When α-dibismuth trimolybdenum dodecaoxide is calculated with B3LYP, the lattice parameter a is 7.819 Å, the unit-cell parameter b is 11.812 Å, the c lattice constant is 12.199 Å and the β angle is 113.38 °.

We ran AM05 on C15 HoRh2 and found that its lattice parameter a is 7.406 Å. Experiment gives it a = 7.426 Å (C15 Cu2Mg type).

When α-magnesium bismuthide (P-3m1) is calculated with optB86b-vdW, the lattice parameter a is 4.672 Å and the c lattice constant is 7.408 Å. In experiments on it, a = 4.666, c = 7.401 Å (D5_2 (La2O3 type)).

We ran r2SCANh on zircon-type LuPO4 (I41/amd) and found that its lattice parameter a is 6.789 Å and its c lattice constant is 5.945 Å. Experiment gives it a = 6.792, c = 5.954 Å (zircon).

We ran r2SCANh on GdScS3 (Pnma) and found that its lattice parameter a is 7.051 Å, its unit-cell parameter b is 9.524 Å and its c lattice constant is 6.418 Å. When it is measured, a = 7.036, b = 9.457, c = 6.383 Å (diffraction, on the paper's own axes).

When W5Si3-type Cr5Si3 is calculated with r2SCAN+rVV10, the lattice parameter a is 9.143 Å and the c lattice constant is 4.621 Å. In the lab, Cr5Si3 (I4/mcm) shows a = 9.188, c = 4.65 Å (T1 tetragonal).

When thallium bismuth telluride (R-3m) is calculated with BEEF-vdW, the lattice parameter a is 4.629 Å and the c lattice constant is 24.416 Å. Measurements on TlBiTe2 (R-3m) find a = 4.527 Å (X-ray diffraction).

We ran LAK on body-centered cubic rubidium and found that its lattice parameter a is 5.650 Å. Measurements on Rb (Im-3m) find a = 5.7 Å (bcc, A2, 273 K).